Computed values

Calculations on SnGe in P6₃mc with GFN1-xTB (tight binding) yield a mean atomic volume of 28.3 Å^3/atom. Calculations on CdZnS₂ in P3m1 (-2.4% biaxial strain in the (10-10) plane) with revPBE yield a mean atomic volume of 23.4 Å^3/atom. With PET-OMat-S (machine-learned potential), we obtain for Ba₂HgCuO₄ in P4/mmm a mean atomic volume of 19.0 Å^3/atom. With r2SCAN+rVV10, we obtain for Li₂ThN₂ in P3̄ (at 6 GPa) a mean atomic volume of 12.4 Å^3/atom. When Li2ThN2 (P-3) at ambient pressure is measured, the volume is 13.11 Å³/atom (diffraction). Calculations on Ge₃N₄ in I4̄3d (-0.75% biaxial strain in the (111) plane) with PET-OMAD-S (machine-learned potential) yield a mean atomic volume of 11.2 Å^3/atom. Calculations on MnFe₂Co₄Ni₅ in Pmm2 (+0.8% biaxial strain in the (001) plane) with GGA-PBE yield a mean atomic volume of 11.2 Å^3/atom. Calculations on Al₄P₂AsSb in Pmm2 (-3% biaxial strain in the (010) plane) with PBE+D3(BJ) yield a mean atomic volume of 22.0 Å^3/atom. With GGA-PBE, we obtain for GaAlNAs in Pmm2 (-0.75% uniaxial strain along [100]) a mean atomic volume of 16.6 Å^3/atom. Calculations on Cs₂SBrF₆ in Fm3̄m with PET-MAD-S 1.6 (machine-learned potential) yield a mean atomic volume of 21.9 Å^3/atom. With MACE-MPA-0 (machine-learned potential), we obtain for TiCrN₂ in P4/mmm a mean atomic volume of 8.8 Å^3/atom. Calculations on Ga₇Te₁₀ in R32 with GGA-PBE yield a mean atomic volume of 33.5 Å^3/atom. As measured, Ga7Te10 (R32) has a volume of 31.10 Å³/atom (diffraction). With GGA-PBE, we obtain for W₂CrB₂ in Pnnm a mean atomic volume of 10.7 Å^3/atom. Calculations on GeSi7 in Pmm2 with GGA-PBEsol yield a mean atomic volume of 20.3 Å^3/atom. Calculations on NdNiPdAl₃ in P6₃/mmc (-1% biaxial strain in the (0001) plane) with GGA-PBEsol yield a mean atomic volume of 16.7 Å^3/atom. Calculations on Sn₄PbGeSe₆ in C2/m with LDA yield a mean atomic volume of 25.2 Å^3/atom. With GGA-PBEsol, we obtain for In₂Ga₃As₅ in C2 a mean atomic volume of 24.8 Å^3/atom.